Simulation summary

ZrTiN2 [P4/mmm] | r2SCAN | electronic density of states near the Fermi level (within about 0.2 eV) 0.412 states/eV per atom | mean Fermi velocity ⟨vF⟩ 7.396 10⁵ m/s | Hill-averaged shear modulus GH 170.9 GPa | Hill-averaged Young's modulus 423.8 GPa | elastic stiffness constant C11 493.0 GPa | elastic stiffness constant C12 190.2 GPa
Cu [Fm-3m] | PBE | theoretical density 8.784 g cm⁻³ | mean nearest-neighbour distance 2.571 Å | a 3.636 Å | average distance from the Cu site to its 12 nearest neighbors 2.571 Å [expt.: density = 8.89 g/cm³ (rolled), a = 3.608 Å (fcc, polycrystal, electrodeposited, 99.8% pure)]
HgZn3S4 [P3m1], +0.75% biaxial strain in the (0001) plane | PBE (remark: without LO-TO splitting) | highest optical phonon frequency at Γ 318 cm-1
hexagonal FeZr₅Sb₃ [P6₃/mcm, no. 193] | PBE | maximum local spin moment 1.600 μB
orthorhombic ordered Hf₀.₂₅Zr₀.₅Ti₀.₂₅O₂ [Pmm2, no. 25], at 5 gigapascals | PBEsol+U | calculated lowest direct band-gap energy E_dir 3.401 eV
tetragonal ordered Hf₀.₂₅Zr₀.₇₅Se₂ [P4̄m2, no. 115] | SevenNet-l3i5+D3(BJ) (machine-learned potential) | volume 23.6 Å^3/atom
Pd4SiGe3 [P21/m] | r2SCAN+SOC | electronic density of states near the Fermi level (within about 0.4 eV) 0.268 states/eV per atom
rhombohedral ordered ScGa₀.₅Al₀.₅O₃ [R3, no. 146] | LDA | volume 10.1 Å^3/atom
HfZrO4 [Pc] | PBEsol | hole effective mass mh* harmonically averaged over directions 1.806 m_0
trigonal WTaN₂ [P3m1, no. 156] | PET-OMat-S (machine-learned potential) | volume 12.6 Å^3/atom
cubic perovskite lead metastannate [Pm3̄m, no. 221] | LDA | calculated lowest direct band-gap energy E_dir 1.907 eV [expt.: PbSnO3 (Fd-3m): band gap = 2.8 eV (powder, UV-vis diffuse reflectance)]
cubic InMg₃ [Pm3̄m, no. 221], keeping the Ag₃In lattice | PBEsol | mean nearest-neighbour distance 2.927 Å | average distance from the Mg site to its 12 nearest neighbors 2.927 Å
orthorhombic ordered Ta₀.₂Nb₀.₈C [Amm2, no. 38] | PET-OMat-S (machine-learned potential) (remark: without LO-TO splitting) | highest optical phonon frequency at Γ 525 cm-1
rhombohedral MoSeTe [R3m, no. 160] | LDA | heat of formation -0.48 eV atom⁻¹
trigonal In₃NPAs [P3m1, no. 156], under biaxial strain of +4.5% in the (0001) plane | r2SCAN+D3(BJ) | calculated Eg 0.00 eV
orthorhombic CoRu₂Hf₃As₃ [Amm2, no. 38], under biaxial strain of +0.75% in the (001) plane | MACE-MPA-0 (machine-learned potential) | E_strain 1.763 meV per atom | mean in-plane normal stress in the tension-positive convention 2.339 GPa